Calculated properties

ordered Hf$_{0.5}$Zr$_{0.5}$Cl$_{4}$ (#3), -1.5% (001) biaxial strain
functional: PBE+D3(BJ)
unit cell dimension a: 6.100 Å
b-axis length: 7.283 Å
c: 6.336 Å
density: 3.433 g/cm³
mean distance to the closest neighbouring atom: 2.383 Å
shortest center-to-vertex distance in the Cl coordination polyhedron: 2.310 Å

Ta$_{2}$PdS$_{6}$ (#12), uniaxially strained by -1.5% along [010]
functional: PBE+D3(BJ)
unit cell dimension a: 11.63 Å
b-axis length: 3.197 Å
c: 9.863 Å
density: 6.594 g/cm³
mean distance to the closest neighbouring atom: 2.398 Å
shortest center-to-vertex distance in the Ta coordination polyhedron: 2.463 Å
measured: Ta2PdS6 (C2/m): a = 11.787, b = 3.272, c = 9.971 Å (diffraction, on the paper's own axes)

fcc nickel
functional: DFT (PBE)
unit cell dimension a: 3.517 Å
density: 8.963 g/cm³
mean distance to the closest neighbouring atom: 2.487 Å
measured: a = 3.52 Å, density = 8.9 g/cm³ (fcc, 298 K)

Ta$_{2}$S$_{5}$ (#65), under an applied pressure of 1.5 GPa
functional: r2SCAN meta-GGA
unit cell dimension a: 4.867 Å
b-axis length: 14.66 Å
c: 4.725 Å
density: 5.145 g/cm³
mean distance to the closest neighbouring atom: 2.371 Å
shortest center-to-vertex distance in the S coordination polyhedron: 2.332 Å

Cd$_{3}$Al$_{2}$SnO$_{8}$ (#8)
functional: r2SCAN meta-GGA
unit cell dimension a: 18.06 Å
b-axis length: 3.284 Å
c: 5.830 Å
density: 6.177 g/cm³
mean distance to the closest neighbouring atom: 1.976 Å
β (conventional cell): 97.32 deg

HfSi (P63/mmc), at 1.5 GPa
functional: DFT (PBE)
unit cell dimension a: 3.718 Å
c: 6.643 Å
density: 8.626 g/cm³
mean distance to the closest neighbouring atom: 2.714 Å
shortest center-to-vertex distance in the Hf coordination polyhedron: 2.714 Å
longest center-to-vertex distance in the Hf coordination polyhedron: 2.714 Å
measured: HfSi (FeB type, Pnma) at ambient pressure: density = 10.27 g/cm³

HfZr$_{2}$TiO$_{8}$ (#82)
functional: DFT (PBE)
unit cell dimension a: 5.059 Å
c: 10.54 Å
density: 6.611 g/cm³
mean distance to the closest neighbouring atom: 1.984 Å
shortest center-to-vertex distance in the Ti coordination polyhedron: 1.863 Å
longest center-to-vertex distance in the Ti coordination polyhedron: 1.863 Å

Ge4Si3C (P3m1)
functional: DFT (PBE)
unit cell dimension a: 3.791 Å
c: 12.58 Å
density: 4.104 g/cm³
mean distance to the closest neighbouring atom: 2.264 Å

ordered ZnSe$_{0.5}$Te$_{0.5}$ (#160)
functional: DFT (PBEsol)
unit cell dimension a: 4.145 Å
c: 20.29 Å
density: 5.567 g/cm³
mean distance to the closest neighbouring atom: 2.490 Å
shortest center-to-vertex distance in the Te coordination polyhedron: 2.581 Å
longest center-to-vertex distance in the Te coordination polyhedron: 2.626 Å

GaB$_{2}$N$_{3}$ (#187)
functional: r2SCAN+D3(BJ)
unit cell dimension a: 2.586 Å
c: 22.61 Å
density: 3.382 g/cm³
mean distance to the closest neighbouring atom: 1.622 Å

Cu$_{4}$SnSb$_{10}$ (#160)
functional: DFT (PBE)
unit cell dimension a: 8.843 Å
c: 21.81 Å
density: 5.365 g/cm³
mean distance to the closest neighbouring atom: 2.567 Å

ordered TiGe$_{0.5}$Si$_{1.5}$ (#13), -2% (001) biaxial strain
functional: DFT (PBEsol)
unit cell dimension a: 4.718 Å
b-axis length: 8.112 Å
c: 4.909 Å
density: 5.094 g/cm³
mean distance to the closest neighbouring atom: 2.539 Å
shortest center-to-vertex distance in the Ti coordination polyhedron: 2.546 Å

Co$_{2}$AgAl$_{3}$ (#8), under an applied pressure of 1.5 GPa
functional: DFT (PBE)
unit cell dimension a: 9.174 Å
b-axis length: 2.820 Å
c: 6.537 Å
density: 6.302 g/cm³
mean distance to the closest neighbouring atom: 2.456 Å
shortest center-to-vertex distance in the Ag coordination polyhedron: 2.518 Å

IrNiSi$_{2}$ (#25)
functional: DFT (PBEsol)
unit cell dimension a: 2.906 Å
b-axis length: 3.470 Å
c: 4.933 Å
density: 10.25 g/cm³
mean distance to the closest neighbouring atom: 2.358 Å
shortest center-to-vertex distance in the Ni coordination polyhedron: 2.298 Å

CaPbTi2O6 (P4/mmm)
functional: DFT (PBEsol)
unit cell dimension a: 3.881 Å
c: 7.772 Å
density: 6.227 g/cm³
mean distance to the closest neighbouring atom: 2.089 Å

ordered Sn$_{0.5}$Ge$_{0.5}$O$_{2}$ (#13), +1% (001) biaxial strain
functional: DFT (PBE)
unit cell dimension a: 4.664 Å
b-axis length: 5.658 Å
c: 5.023 Å
density: 6.402 g/cm³
mean distance to the closest neighbouring atom: 1.935 Å
shortest center-to-vertex distance in the Ge coordination polyhedron: 1.895 Å

B$_{3}$AlP$_{4}$ (#115)
functional: DFT (PBEsol)
unit cell dimension a: 3.321 Å
c: 9.786 Å
density: 2.820 g/cm³
mean distance to the closest neighbouring atom: 2.029 Å

scandium aluminate (ScAlO$_{3}$) (#161)
functional: DFT (PBEsol)
unit cell dimension a: 5.070 Å
c: 13.14 Å
density: 4.085 g/cm³
mean distance to the closest neighbouring atom: 1.913 Å
shortest center-to-vertex distance in the Al coordination polyhedron: 1.877 Å
longest center-to-vertex distance in the Al coordination polyhedron: 1.966 Å
measured: ScAlO3 (perovskite, Pnma): density = 4.28 g/cm³

1T'-tantalum ditelluride
functional: PBE+D3(BJ)
unit cell dimension a: 14.50 Å
b-axis length: 3.605 Å
c: 9.247 Å
density: 9.573 g/cm³
mean distance to the closest neighbouring atom: 2.739 Å
β (conventional cell): 110.1 deg
measured: a = 14.76, b = 3.63, c = 9.32 Å (X-ray diffraction at room temperature, on the paper's own axes), density = 9.4 g/cm³

TiTaO4 (Pmn21)
functional: DFT (PBE)
unit cell dimension a: 3.012 Å
b-axis length: 9.578 Å
c: 4.770 Å
density: 7.066 g/cm³
mean distance to the closest neighbouring atom: 1.978 Å
shortest center-to-vertex distance in the O coordination polyhedron: 1.938 Å

W$_{2}$Mo$_{2}$SSe$_{7}$ (#156)
functional: PBE+D3(BJ)
unit cell dimension a: 3.262 Å
c: 25.36 Å
density: 8.130 g/cm³
mean distance to the closest neighbouring atom: 2.511 Å
shortest center-to-vertex distance in the W coordination polyhedron: 2.423 Å
longest center-to-vertex distance in the W coordination polyhedron: 2.540 Å

indium oxide (In$_{2}$O$_{3}$) (#12), -1% (100) biaxial strain
functional: r2SCAN meta-GGA
unit cell dimension a: 12.25 Å
b-axis length: 3.280 Å
c: 6.807 Å
density: 7.023 g/cm³
mean distance to the closest neighbouring atom: 2.085 Å
shortest center-to-vertex distance in the In coordination polyhedron: 2.067 Å
measured: unstrained In2O3 (bcc, Ia-3): density = 7.18 g/cm³

CoNi$_{3}$Si$_{8}$ (#166)
functional: DFT (PBE)
unit cell dimension a: 3.826 Å
c: 37.48 Å
density: 4.818 g/cm³
mean distance to the closest neighbouring atom: 2.322 Å

Ti3TlC (Pm-3m)
functional: DFT (PBEsol)
unit cell dimension a: 4.208 Å
density: 8.025 g/cm³
mean distance to the closest neighbouring atom: 2.278 Å
measured: a = 4.209 Å (cubic antiperovskite)